With PET-OMat-S (machine-learned potential), we obtain for the (1 0 1) face of Zr$_{2}$Ni intermetallic [I4/mcm] (10.0-Å-thick slab) a surface energy of 1.63 J/m².
With PBE, we obtain for NiAs-type chromium antimonide(10$\bar{1}$0) (13.9-Å-thick slab) an electron work function of 4.80 eV.
With PBEsol, we obtain for the (11$\bar{2}$0) face of lead silicide PbSi$_{7}$ [R3m] (9.9-Å-thick slab) a surface energy of 1.16 J/m².
With r2SCAN, we obtain for a neutral S vacancy (next to 4 Bi and 2 Sb) in a sheet of Bi3SbS3Te3 (20-atom cell) (remark: doubtful) an ionisation energy of 5.16 eV.
Measurements on In2O3 (Ia-3) find an ionisation energy of 8.15 eV. With rev-vdW-DF2, we obtain for corundum-type indium oxide(0001) (4.9-Å-thick slab) an ionisation energy of 5.87 eV.
With HSE06@PBE, we obtain for the cadmium zinc chloride Cd$_{2}$ZnCl$_{6}$ [C2/m] a theoretical bandgap of 4.88 eV.
Calculations on the magnesium zinc cadmium oxide MgZnCdO$_{3}$ [Cm] with LDA yield a cell volume per atom of 12.7 Å³/atom.
With r2SCAN, we obtain for ordered TaW$_{0.5}$Mo$_{0.5}$Si$_{4}$(0 1 0) [Cmm2] (12.0-Å-thick slab) an electron work function of 4.35 eV.
Calculations on a neutral Ti-on-Ga antisite in Ti2GaAs3 [P-6m2] (24-atom cell, from the pure elements) with MS2 (remark: doubtful: it includes the strain energy of another functional's geometry) yield a defect formation enthalpy ΔH$_{f}$ of -1.86 eV.
With MS2, we obtain for a neutral C-on-Si antisite (site 4 of 6) in Si2GeC [P1] (36-atom cell, from the pure elements) (remark: doubtful: it includes the strain energy of another functional's geometry) a defect formation enthalpy ΔH$_{f}$ of 3.05 eV.
Calculations on the cadmium indium gallium selenide CdInGaSe$_{4}$ [I$\bar{4}$] with SevenNet-l3i5 (machine-learned potential) yield a bulk elastic modulus of 30 GPa.
Calculations on the (10$\bar{1}$0) face of magnesium cadmium selenide MgCd$_{2}$Se$_{3}$ [P6$_{3}$mc] (3.8-Å-thick slab) with PET-OMat-S+D3(BJ) (machine-learned potential) yield a surface energy of 0.41 J/m².
With PBEsol, we obtain for a substitutional Al impurity at the Ga site in chalcopyrite In$_{0.5}$Ga$_{0.5}$P (1 out of 8) an a-axis lattice constant of 5.672 Å, a lattice parameter c of 11.23 Å, a mean distance between the dopant and its 4 nearest neighbours of 2.368 Å and a relative change in volume per atom of 0.153 %.
With rigid-ion Morse (force field), we obtain for the (0 1 0) face of lithium zinc germanate (Li$_{2}$ZnGeO$_{4}$) [C2/m] (7.3-Å-thick slab) a surface energy of 1.79 J/m².
With rev-vdW-DF2, we obtain for neutral V_W in WNbTe₄ [No. 187] (24 atoms/cell) a DOS within ~0.4 eV of E$_{F}$ of 0.730 states/eV per atom.
When Ti2O3 (R-3c) is measured, the work function is 3.9 eV (single crystal, (10-12) face, UHV cleaved). Calculations on corundum-type titanium(III) oxide(0001) [R$\bar{3}$c] (6.9-Å-thick slab) with PBEsol yield an electron work function of 3.15 eV.
Calculations on Zn substituting for Al (next to 8 Al and 4 W) in NbWAl6 [P4/mmm] (4.17% Zn) with PBEsol yield a DOS within ~0.4 eV of E$_{F}$ of 0.352 states/eV per atom.
With rVV10, we obtain for SnMoS4 [P-6m2] an E$_{form}$ of -0.49 eV/atom.
Calculations on Ga4Se3S [P3m1] (under -2.4% of biaxial strain in the (0001) plane) with PBE+D3(BJ) yield an a-axis lattice constant of 3.639 Å and a lattice parameter c of 16.03 Å.
With HSE06, we obtain for a substitutional Ga impurity at the Cd site in a sheet of cadmium iodide (CdI$_{2}$) (1 out of 12) an electron affinity χ of 5.02 eV.
With PBEsol, we obtain for the neutral H vacancy (site 2 of 2) in ordered Na$_{0.25}$Li$_{0.75}$H$_{2}$N [I$\bar{4}$] (32 atoms per supercell) a net μ$_{spin}$ per cell of 1 μ_B.
With PBE, we obtain for a substitutional vanadium impurity at the Ti site (site 1 of 2) in ordered Hf$_{0.25}$Zr$_{0.25}$Ti$_{0.5}$O$_{2}$ [Pmm2] (1 out of 4) a net μ$_{spin}$ per cell of 1 μ_B and a largest local spin magnetic moment μ$_{spin}$ of 0.738 μ_B.
With SCAN, we obtain for the (11-20) surface of GaAlN2 [P3m1] (9.4 Å film) (remark: doubtful: it includes the strain energy of another functional's geometry) a surface energy of 2.29 J/m².
Calculations on the (1 0 0) face of hafnium zirconium nitride Hf$_{5}$ZrN$_{6}$ [C2/m] (9.7-Å-thick slab) with PBE yield a DOS within ~0.2 eV of E$_{F}$ of 0.376 states/eV per atom.
With PBE0@PBE, we obtain for the (1 0 0) face of hafnium germanate (HfGeO$_{4}$) [Cmmm] (6.5-Å-thick slab) an ionisation energy of 9.74 eV.
With r2SCAN, we obtain for a 2D slab of Na$_{2}$ReIBr$_{5}$ a largest local spin magnetic moment μ$_{spin}$ of 2.518 μ_B.
Calculations on CuAu-type LiBi with PET-OMat-S (machine-learned potential) yield a cell volume per atom of 24.2 Å³/atom.
Calculations on a neutral Mo-on-Ru antisite in V2MoRu [Fm-3m] (32-atom cell, from the pure elements) with LDA (remark: doubtful: it includes the strain energy of another functional's geometry) yield a defect formation enthalpy ΔH$_{f}$ of 0.20 eV.
Calculations on a 2D slab of Bi$_{2}$InSbS$_{6}$ [Cm] (1-layer) with PBE+D3 yield an energy of cleavage of 0.37 J/m².
Calculations on Ta substituting for Zr in ZrWAlC [P-6m2] (1 in 8) with r2SCAN yield an a-axis lattice constant of 3.139 Å, a lattice parameter c of 13.88 Å, a mean distance between the dopant and its 3 nearest neighbours of 2.176 Å and a relative change in volume per atom of -1.130 %.
As measured, BaZr0.5Sn0.5O3 (alloy, Pm-3m) has a band gap of 4.2 eV (UV-vis diffuse reflectance at room temperature). With vdW-DF-cx, we obtain for Ba2ZrSnO6 [P4/mmm] a theoretical largest spacing between adjacent energy levels near the Fermi level of 2.067 eV and a theoretical occupied-unoccupied gap of 2.067 eV.
Calculations on the neutral Si vacancy (site 9 of 11) in GeSi$_{11}$ [Cm] (36 atoms per supercell) with LDA (remark: doubtful) yield a net μ$_{spin}$ per cell of 0.500 μ_B and a largest local spin magnetic moment μ$_{spin}$ of 0.081 μ_B.